DFT results

- CdPbP2 (I-42d): LAK volume 28.5 Å³/atom
- NaLi2AgI4 (I-42m), (100) surface, 13.2 Å film: HSE06 hybrid DFT ionization energy 6.68 eV
- NbRhCoGa (I-4m2), Sn substituting for Ga, 12.5% Sn: MS-PBEl density of states within about 0.4 eV of the Fermi level 0.579 states/eV per atom
- B1 cadmium monoxide(001), film 21.2 angstroms in thickness: DFT (PBEsol) (remark: doubtful) work function 4.96 eV
- ScGeNbO6 (P42nm): MACE-MPA-0 (machine-learned potential) shear modulus (Hill average) 91.17 GPa, Young's modulus (Hill average) 233.8 GPa, elastic constant C11 234.1 GPa, elastic constant C12 146.8 GPa, elastic constant C13 122.3 GPa, elastic constant C33 386.4 GPa
- Cd7S5Se2 (I-4m2), neutral v_S center (site 2 of 3), 28-atom host supercell, chemical potentials taken from the elemental phases: r2SCAN meta-GGA defect formation energy 3.01 eV
- CsCuF3 (I4/mcm), (100) surface, 9.7 Å film: HSE06 hybrid DFT (remark: doubtful: it includes the strain energy of another functional's geometry) surface energy 0.22 J/m2
- tetragonal copper cadmium germanium selenide: HSE06 hybrid DFT computed band gap 0.87 eV; vs expt.: band gap = 1.2 eV (tetragonal stannite, single crystal, 300 K, optical absorption)
- Cu2ZnSiS2Se2 (Fmm2), B_Si center, 1 out of 4: PET-OMat-S (machine-learned potential) substitution energy 0.83 eV
- Pb5SnS5Se (Pm), neutral v_Pb center (site 5 of 5), 24-atom host supercell, chemical potentials taken from the elemental phases: DFT (PBEsol) defect formation energy 2.00 eV
- Sc3Ru2Pt (P-3m1), Ag_Pt center, 1 out of 6: r2SCAN meta-GGA density of states within about 0.4 eV of the Fermi level 0.379 states/eV per atom
- Al₆Ge₅ (R3̄c), chlorine substitutional on aluminum, 1 out of 24: HSE06 hybrid DFT computed widest gap near the Fermi level 0.377 eV, computed gap between filled and empty levels 0.377 eV
- ordered ZnS0.5Se0.5 (Pm), Sb_S center (site 1 of 3), 1 out of 6: r2SCAN meta-GGA (remark: doubtful) computed widest gap near the Fermi level 0.906 eV
- V8Mo4Cr (C2/m): r2SCAN meta-GGA shortest distance between two atoms 2.525 Å
- cubic Laves phase NbCr2, Ir_Nb center, 1 out of 8: r2SCAN meta-GGA density of states within about 0.4 eV of the Fermi level 1.028 states/eV per atom
- MgMnPt2 (P4/mmm), Fe_Mn center, 1 out of 8: PET-OMat-S (machine-learned potential) (remark: not the ground state) substitution energy 0.61 eV
- SrAl2As2 (R-3m), In_Al center, 1 out of 14: HSE06 hybrid DFT computed widest gap near the Fermi level 0.674 eV, computed gap between filled and empty levels 0.674 eV
- Mg4Rh3Ni (R-3m), neutral Rh_Ni center, cell size N_atoms = 32: r2SCAN meta-GGA mean outward shift of the defect site's first shell of neighbours 0.000 Å, largest shift of a host atom 0.028 Å
- alpha-CuI2O6: HSE06 hybrid DFT computed gap between filled and empty levels 3.517 eV, largest spin moment on one atom 0.767 μB
- CsCrSe2 (R-3m), neutral v_Cs center, cell size N_atoms = 52: TASK net spin moment of the cell 38 μB, largest spin moment on one atom 3.586 μB
- SrIr2Si2 (P4/nmm): MACE-MPA-0 (machine-learned potential) energy of formation -0.81 eV/atom
- Ga2Al2BAs5 (R3m), neutral v_Ga center (site 2 of 2), 40-atom host supercell, chemical potentials taken from the elemental phases: optPBE-vdW (remark: doubtful: it includes the strain energy of another functional's geometry) defect formation energy 2.24 eV
- ordered Ba0.375Sr0.625S (Amm2): r2SCAN meta-GGA mean electron mass 0.59 m_e
- WPtNi2 (I-4m2), neutral Ni_Pt center, cell size N_atoms = 36: MVS density of states within about 0.4 eV of the Fermi level 0.636 states/eV per atom
- Au3Sb2 (Pbam), (010) surface, 16.8 Å film: HSE06 hybrid DFT computed band gap 0.00 eV
- RbMg4Sb3 (R-3m), In_Mg center (4-fold site), 1 out of 16: LAK (remark: doubtful: it includes the strain energy of another functional's geometry) substitution energy 0.96 eV
- Co3Pd (I4/mmm), (100) surface, 7.2 Å film: TM net moment 1.50 μB/atom
- Ni3AgCu4 (Pmm2): r2SCAN meta-GGA net moment 0.13 μB/atom
- Rb3As2(110) (C2/c), film 6.3 angstroms in thickness: HISS computed band gap 0.00 eV
- Hf2Cu3Ga (Fmmm), neutral Hf vacancy (next to 10 Cu, 2 Ga and 2 Hf), 36-atom cell, from the pure elements: DFT (PBEsol) defect formation energy 2.70 eV
- La5YAs6 (C2/m), (010) surface, 12.8 Å film: DFT-LDA (remark: doubtful: it includes the strain energy of another functional's geometry) surface energy 1.29 J/m2
- Ta3Au2 (I4/mmm): PET-MAD-S 1.6 (machine-learned potential) elastic constant C44 86.57 GPa, Poisson's ratio (Hill average) 0.344, longitudinal speed of sound in a polycrystal 3.865 km/s, transverse speed of sound in a polycrystal 1.884 km/s, elastic Debye temperature 242.5 K